crystal, space group, system, theory, remark, result, measured
Nb3TeI7, "P3m1, trigonal", -0.8% uniaxial strain along [11-20], r2SCAN+D3(BJ), doubtful, orientationally averaged effective hole mass (harmonic average) 2.086 m_0, -
C3H6N8, "P-1, triclinic", at 4 GPa, rVV10, -, average volume per atom 7.5 Å3/atom, "C3H6N8 (P-1) at ambient pressure: volume = 8.57 Å³/atom (150 K, diffraction)"
GaHf4Se8, "F-43m, cubic", -, MS1, -, average DOS within approximately ±0.4 eV of the Fermi level 0.425 states/eV per atom, -
AgCs2GeBr5Cl, "I4mm, tetragonal", -, r2SCAN meta-GGA, -, average volume per atom 31.6 Å3/atom, -